ordered In₀.₅Al₀.₅As₀.₂₅Sb₀.₇₅ (Pmm2) by DFT-PBEsol (remark: without LO-TO splitting) → highest optical phonon frequency at Γ 323 cm⁻¹
T′-CuLa₂O₄, -0.75% biaxial strain in the (100) plane by DFT-HSE06 (remark: without LO-TO splitting) → highest optical phonon frequency at Γ 508 cm⁻¹ [measured: unstrained CuLa2O4 (Cmce): highest zone-centre phonon 684 cm⁻¹ (10 K, infrared reflectance with Kramers-Kronig analysis)]
B1 YN, +1.5% biaxial strain in the (001) plane by DFT-PBEsol (remark: without LO-TO splitting) → highest optical phonon frequency at Γ 238 cm⁻¹
Hg4CdS5 (I-4m2) by DFT-PBEsol (remark: without LO-TO splitting) → highest optical phonon frequency at Γ 273 cm⁻¹
Cu₂NiSc₃ (Cmmm) by DFT-HSE06 (remark: without LO-TO splitting) → highest optical phonon frequency at Γ 243 cm⁻¹
GaMg₃N (Pm3̄m) by SevenNet-l3i5 (machine-learned potential) (remark: without LO-TO splitting) → highest optical phonon frequency at Γ 553 cm⁻¹
AlFeCo₂ (Fm3̄m) by DFT-HSE06 (remark: without LO-TO splitting) → highest optical phonon frequency at Γ 350 cm⁻¹
3R-MoS₂ (R3m) by rVV10 (remark: without LO-TO splitting) → highest optical phonon frequency at Γ 441 cm⁻¹ [measured: MoS2 (P63/mmc): highest zone-centre phonon 470 cm⁻¹ (300 K, infrared reflectivity)]
SnPt₂TiCa (I4̄m2) by DFT-PBEsol (remark: without LO-TO splitting) → highest optical phonon frequency at Γ 243 cm⁻¹
Al₂CuAsSe₂ (I4̄m2) by DFT-PBEsol (remark: without LO-TO splitting) → highest optical phonon frequency at Γ 396 cm⁻¹
Al₃AsSb₂ (I4̄m2) by PET-OMat-S+D3(BJ) (machine-learned potential) (remark: without LO-TO splitting) → highest optical phonon frequency at Γ 358 cm⁻¹
La2CuGeAl6 (P4mm) by DFT-PBEsol (remark: without LO-TO splitting) → highest optical phonon frequency at Γ 347 cm⁻¹